DFT results

Within r2SCAN meta-GGA, Mg₄SnGeO₈ (F4̄3m, no. 216) is found to have a cell volume per atom of 11 Å³ per atom.
Within PET-OMat-S (machine-learned potential), HfTaNb (I4mm, no. 107) is found to have a cell volume per atom of 20 Å³ per atom.
Within DFT (PBEsol), KBrF₂ (P6₃/mmc, no. 194) is found to have a cell volume per atom of 24 Å³ per atom.
Within r2SCAN meta-GGA, antiperovskite Mn₃InN is found to have a cell volume per atom of 14 Å³ per atom.
Within HSE06 hybrid DFT, Cd3HgTe4 (R3m) is found to have a cell volume per atom of 35 Å³ per atom.
CaMgPH (R-3m) (-1% biaxial strain in the (11-20) plane) was studied in HSE06 hybrid DFT, where its cell volume per atom equals 18 Å³ per atom.
SrMgLa2 (Pmm2) was studied in DFT (PBEsol), where its cell volume per atom equals 35 Å³ per atom.
Te₄Sb₃AsSe₂ (Cm, no. 8) was studied in optPBE-vdW, where its cell volume per atom equals 31 Å³ per atom.
Within HSE06 hybrid DFT, CoPt₂Cu (P4/mmm, no. 123) is found to have a cell volume per atom of 14 Å³ per atom.
Within PET-OMAD-S (machine-learned potential), YMoN₃ (P2₁/m, no. 11) is found to have a cell volume per atom of 15 Å³ per atom.
wurtzite CdTe (P63mc) was studied in HISS, where its cell volume per atom equals 35 Å³ per atom. Experiment gives CdTe (F-43m) a volume of 34.01 Å³/atom (diffraction).
Within CHGNet 0.3.0 (machine-learned potential), YGaCO (R-3m) (-3% uniaxial strain along [1-100]) is found to have a cell volume per atom of 14 Å³ per atom.
Within rev-vdW-DF2, AuSnSb₂ (Cmmm, no. 65) (at 2 GPa) is found to have a cell volume per atom of 26 Å³ per atom.
RbNaMgSe₂ (I4̄m2, no. 119) was studied in PBEsol+D3, where its cell volume per atom equals 28 Å³ per atom.
SrSc₂O₄ (Fd3̄m, no. 227) was studied in r2SCAN+D3(BJ), where its cell volume per atom equals 14 Å³ per atom.
Al3PAs2 (P3m1) (+1% uniaxial strain along [1-100]) was studied in r2SCAN meta-GGA, where its cell volume per atom equals 22 Å³ per atom.
CsLaTe₂ (R3m, no. 160) (+1.2% uniaxial strain along [11-20]) was studied in DFT (PBEsol), where its cell volume per atom equals 42 Å³ per atom.
Within r2SCAN+rVV10, Na₂MnGeS₄ (I4̄, no. 82) is found to have a cell volume per atom of 23 Å³ per atom.
BaMg₂N₂ (P3̄m1, no. 164) was studied in PET-OMAD-S (machine-learned potential), where its cell volume per atom equals 16 Å³ per atom.
gamma-TiCu was studied in r2SCAN+D3(BJ), where its cell volume per atom equals 14 Å³ per atom. Experiment gives TiCu (P4/nmm) a volume of 14.22 Å³/atom (diffraction).
MgScZr (I4mm, no. 107) was studied in r2SCAN meta-GGA, where its cell volume per atom equals 23 Å³ per atom.
W₂RuPt (I4/mmm, no. 139) was studied in SevenNet-l3i5 (machine-learned potential), where its cell volume per atom equals 15 Å³ per atom.
Within r2SCAN meta-GGA, In2Ga3N4Sb (R3m) is found to have a cell volume per atom of 17 Å³ per atom.
Within MACE-MPA-0 (machine-learned potential), SrCaAlTaO6 (F-43m) is found to have a cell volume per atom of 12 Å³ per atom.